When H2Cd2SiO5 in Imm2 is calculated with HSE06@PBE, the calculated smallest direct gap is 4.119 eV.

When GeSi5 in Imm2 (+1% uniaxial strain along [001]) is calculated with HSE06@PBE, the calculated smallest direct gap is 1.679 eV.

We ran r²SCAN+D3(BJ) on In5P2Sb3 in Imm2 (remark: doubtful: the gap is so narrow that the bands may be crossed or inverted) and found that its calculated smallest direct gap is 0.052 eV.

When AgLiTa2O6 in Cmmm (at 2 GPa) is calculated with vdW-DF, the calculated smallest direct gap is 1.641 eV.

When an ultrathin sheet of Bi2Se3 is calculated with optB88-vdW, the calculated smallest direct gap is 1.321 eV.

When La5ScO9 in R3 is calculated with DFT (PBEsol), the calculated smallest direct gap is 3.874 eV.

When unstrained SiO2 (P42/mnm) is measured, the optical gap is 8.75 eV (single crystal, 290 K, optical absorption threshold). When orthorhombic tridymite (SiO2) in C2221 (+4.5% uniaxial strain along [010]) is calculated with GW (G0W0 from PBEsol), the calculated smallest direct gap is 8.640 eV.

We ran vdW-DF-cx on Mg3Zn2S5 in I4/mmm (at 20 GPa) and found that its calculated smallest direct gap is 1.740 eV.

When a sheet of MoS2 is calculated with HSE06 hybrid DFT, the calculated smallest direct gap is 2.155 eV.

When ScBN2 in P3m1 is calculated with GW (G0W0 from PBE), the calculated smallest direct gap is 3.198 eV.

In experiments on CuCl (F-43m), the band gap is 3.4 eV (zincblende). When zinc-blende CuCl in F-43m is calculated with GFN1-xTB (tight binding), the calculated smallest direct gap is 1.755 eV.

We ran SCAN on BiS2 in C2/m and found that its calculated smallest direct gap is 1.471 eV.

When Sn2ZrTiO6 in P4mm is calculated with HSEsol (remark: doubtful: the step to a band edge, which was taken from another method's bands, may not hold here), the calculated smallest direct gap is 3.629 eV.

Measurements on unstrained GeBi4Te7 (P-3m1) find a band gap of 0.21 eV (powder, temperature dependence of resistivity in the intrinsic region). We ran GLLB-SC on GeBi4Te7 in P-3m1 (-0.5% biaxial strain in the (0001) plane) and found that its calculated smallest direct gap is 0.842 eV.

We ran DFT-LDA on Sb4GaVO10 in Cm (-2.4% biaxial strain in the (001) plane) and found that its calculated smallest direct gap is 1.997 eV.

When Cd2MgF6 in P-3m1 is calculated with DFT-LDA, the calculated smallest direct gap is 3.844 eV.

As measured, BN (hexagonal (layered), P63/mmc) has a smallest direct gap of 6.42 eV (film, 300 K, photocurrent excitation spectroscopy). When BN in Fmm2 is calculated with GLLB-SC, the calculated smallest direct gap is 7.237 eV.

We ran vdW-DF2 on an ultrathin sheet of As4S3Se3 and found that its calculated smallest direct gap is 1.083 eV.

When Sn3GeO8 in I-42m (at 15 GPa) is calculated with PBE0, the calculated smallest direct gap is 4.271 eV.

When β-Ca3Al2N4 (+1% uniaxial strain along [001]) is calculated with HSE06@PBE, the calculated smallest direct gap is 4.040 eV.

When GeSi2 in P-3m1 is calculated with r2SCAN meta-GGA, the calculated smallest direct gap is 1.507 eV.

When Ga5AlP4As2 in Cm (-4.5% biaxial strain in the (100) plane, other dimensions held) is calculated with HSE06@PBE, the calculated smallest direct gap is 2.268 eV.

When SnGeSi2O8 in P1 (+1.5% uniaxial strain along [001], other dimensions held) is calculated with DFT (PBEsol), the calculated smallest direct gap is 3.472 eV.

Measurements on BAs (F-43m) find a smallest direct gap of 4.12 eV (zinc blende, 300 K, spectroscopic ellipsometry). When cubic BAs in F-43m is calculated with GW (G0W0 from PBE), the calculated smallest direct gap is 4.106 eV.

When Sc4In3GaN8 in Pm is calculated with PBE0, the calculated smallest direct gap is 3.039 eV.

We ran GW (G0W0 from PBE) on half-Heusler HfNiSn and found that its calculated smallest direct gap is 1.855 eV.

As measured, unstrained GaN (2H, P63mc) has a band gap of 3.39 eV (300 K). We ran HSE06@PBE on GaN (+2% uniaxial strain along [1-100], other dimensions held) and found that its calculated smallest direct gap is 2.742 eV.

When Mg2Hg3Zn3S8 in P3m1 is calculated with PW91, the calculated smallest direct gap is 0.374 eV.

When MnAlO3 in P-1 (-1.2% biaxial strain in the (001) plane) is calculated with DFT (PBE), the calculated smallest direct gap is 1.293 eV.

When LuLiH2F2 in R3m is calculated with mBJ, the calculated smallest direct gap is 6.893 eV.

When GaSbO4 in P3121 (on the lattice of GaAsO4) is calculated with DFT-LDA, the calculated smallest direct gap is 2.005 eV.

Experiment gives SnO2 (rutile, P42/mnm) a band gap of 3.7 eV (0 K). When SnO2 in P63/mmc is calculated with DFT (PBE), the calculated smallest direct gap is 1.673 eV.